Calculated properties

compound  symmetry  functional  remark  top zone-centre optical mode [cm-1]  lab value
AgCdAlTe3  Cm  HSEsol  without LO-TO splitting  338  -
Cs3SbS3  P213  r2SCAN+rVV10  without LO-TO splitting  340  -
KNa2BaFeTi3Si4O18  P1  r2SCAN+U  without LO-TO splitting  1060  -
GaGeO3  P-31m  r2SCANh  without LO-TO splitting  771  -
Li4Co3Sn3Nb2O16  Cm  r2SCAN+U  without LO-TO splitting  790  -
B1 CaTe  -  PBE0  without LO-TO splitting  155  -
Li2MoO4  R-3  r²SCAN  without LO-TO splitting  928  -
Ba3Hf2O7  I4/mmm  r²SCAN  without LO-TO splitting  673  -
Sc6IrO12  R-3  r²SCAN  without LO-TO splitting  757  -
ordered PbZr0.5Ti0.5O3  P4mm  r2SCANh  without LO-TO splitting  783  -
Al2VO5  Cmcm  r2SCAN+U  without LO-TO splitting  912  -
Ca5CuO6  C2/m  r2SCAN+U  without LO-TO splitting  500  -
HfSnSi4O12  C2/c  r²SCAN  without LO-TO splitting  1146  -
Sr2Ti6O11N2  C2/m  r2SCANh  without LO-TO splitting  910  -
K2CuNbSe4  Fddd  HSEsol  without LO-TO splitting  338  -
KClO4  F-43m  HSE06  without LO-TO splitting  1144  -
MgAl2O4 spinel  -  r2SCAN0  without LO-TO splitting  795  highest zone-centre phonon = 768 cm⁻¹ (cubic spinel, single crystal, confocal Raman)
CuNiMnO4  P4322  r2SCAN+U  without LO-TO splitting  681  -
SbB3O6  C2  r²SCAN  without LO-TO splitting  1480  -
MgO  -  r²SCAN  without LO-TO splitting  399  highest zone-centre phonon = 396 cm⁻¹ (rocksalt, single crystal, 300 K, infrared spectroscopic ellipsometry)
Ti3Ge7O20  Cmmm  r²SCAN  without LO-TO splitting  836  -
double perovskite Sr2AlNbO6  -  r2SCANh  without LO-TO splitting  864  -
YBiO3  R3c  r2SCANh  without LO-TO splitting  625  -
ordered Ba0.25Sr0.75O  Pm-3m  PBE0  without LO-TO splitting  305  -
Sc3Al5O12  Ia-3d  r2SCAN0  without LO-TO splitting  953  -
Ba3ZnTa2O9  P-3m1  r2SCANh  without LO-TO splitting  826  highest zone-centre phonon = 806 cm⁻¹ (polycrystal, Raman)
CuCo2SiO5  C2/m  r2SCAN+U  without LO-TO splitting  948  -
NiAs2O4  P4_2/mbc  r2SCAN+U  without LO-TO splitting  826  -
Mg2SiO4  Cmc2_1  r2SCAN0  without LO-TO splitting  933  Mg2SiO4 (Fd-3m): highest zone-centre phonon = 834 cm⁻¹ (Raman)
Mn2InW3Se8  Cm  r2SCAN+U  relaxed again into space group C2/m, with a volume 10% larger than its try's; without LO-TO splitting  225  -
AgGa(SO4)2  C2/m  HSE06  without LO-TO splitting  1302  -
CaCu3Sn4O12  Im-3  r2SCAN+U  without LO-TO splitting  696  -